Simulation summary

TaMo₃S₆Se₂ in Pm, #6, +1% biaxial strain in the (001) plane by PBE+D3(BJ) => d_max from Ta to its first coordination shell 2.570 Å, out-of-plane strain normal to (001) -0.297 %
ordered Sc₀.₇₅In₀.₂₅N in C2/m, #12, C2/m order with 46% unlike pairs by PET-MAD-S 1.6+D3(BJ) (machine-learned potential) => cell volume per atom 11.5 Å3/atom
ordered WS₁.₅Se₀.₅, 2D slab by PBE0@PBE => calculated E_g (direct) 3.019 eV
Na₂ZnBr₄ in Pnma, #62, -1.6% biaxial strain in the (001) plane by PBE+D3 => calculated E_g (direct) 3.781 eV
La₁₁Ni₄Hg₉ in Cmmm, #65 by PBE => cell volume per atom 26.7 Å3/atom
In₂GaSe₂S, 2D slab, -0.75% uniaxial strain along a shortest lattice vector by PBEsol => ionization potential 5.98 eV
ordered Sn₀.₅Ge₀.₅O₂ in Cmmm, #65, +4.5% uniaxial strain along [100] by GW (G0W0 from LDA) => calculated E_g (direct) 2.490 eV
ordered Si₀.₅Ge₀.₅ in P3̄m1, #164 by PBEsol => lattice parameter a 3.913 Å, length of lattice vector c 19.39 Å, ρ 3.902 g/cm3, mean NN distance 2.393 Å, closest interatomic contact involving silicon 2.369 Å
TiZn₃ in Pm3̄m, #221, on the lattice of VZn3 by MACE-MPA-0 (machine-learned potential) => arithmetic mean of the Voigt and Reuss shear moduli 70.65 GPa, aggregate Young's modulus Y (VRH) 184.6 GPa, elastic stiffness constant C11 207.6 GPa, elastic stiffness constant C12 134.3 GPa, elastic stiffness constant C44 109.4 GPa, Hill-averaged Poisson ratio 0.306
TaNBr in Cmmm, #65 by PBE => lattice parameter a 6.763 Å, unit-cell edge length b 9.748 Å, length of lattice vector c 3.183 Å, ρ 8.701 g/cm3, mean NN distance 2.248 Å, shortest Ta–neighbor distance in the first coordination shell 2.025 Å
PbHfO₂F₂ in R3m, #160 by SevenNet-l3i5 (machine-learned potential) => formation enthalpy -2.84 eV per atom
YInSiMoS8 in I-4m2 by PET-MAD-S 1.6 (machine-learned potential) => lowest Γ-point phonon frequency excluding acoustic modes (imaginary reported as negative) -44.29 1/cm
Ga₂AlAs₃ in P3m1, #156, +0.8% biaxial strain in the (0001) plane by PET-OMAD-S+D3(BJ) (machine-learned potential) => lowest Γ-point phonon frequency excluding acoustic modes (imaginary reported as negative) 51.51 1/cm
Ag in Fm3̄m, #225, +3.6% uniaxial strain along [110], other dimensions held by PBE => tension-positive uniaxial stress 4.215 GPa
Au₂Cu₂In₃Sn in Pmm2, #25, +2% biaxial strain in the (010) plane by r²SCAN => lattice parameter a 3.784 Å, unit-cell edge length b 4.040 Å, length of lattice vector c 10.34 Å, ρ 10.34 g/cm3, mean NN distance 2.697 Å, shortest Cu–neighbor distance in the first coordination shell 2.645 Å
ordered W₀.₅Mo₀.₅Te₂ in P6̄m2, #187, at 6 GPa by r2SCAN+rVV10 => cell volume per atom 23.2 Å3/atom
BaPbZr₂O₆ in Pmm2, #25, -1.2% uniaxial strain along [100] by LDA (remark: doubtful) => hole effective mass (harmonic mean over directions) 1.536 m0
ScNbCS in R3m, #160, -1.6% uniaxial strain along [0001] by PBEsol => cell volume per atom 13.8 Å3/atom
GaTe, 2D slab, +0.75% biaxial strain in its plane by r²SCAN => electron affinity 3.75 eV
ordered Mg₀.₅Cd₀.₅Te in P3m1, #156 by PBE => cell volume per atom 35.2 Å3/atom
Ge₄S₂SeTe in Pm, #6, +1% biaxial strain in the (001) plane by rev-vdW-DF2 => effective mass of electrons 0.24 m0
CuPt-ordered In₀.₅Ga₀.₅P, -1.2% biaxial strain in the (10-10) plane by PBE (remark: without LO-TO splitting) => highest phonon wavenumber at q = 0 (without LO–TO splitting) 348 1/cm; vs expt.: unstrained In0.5Ga0.5P (alloy, F-43m): highest zone-centre phonon 372 cm⁻¹ (infrared transmission)
BiGaO3 in C2/m by PBEsol => average Bi-site bond length (6 nearest neighbors) 2.371 Å
TlCoSb in Pna2₁, #33 by PBE => largest on-site spin moment 0.010 Bohr magnetons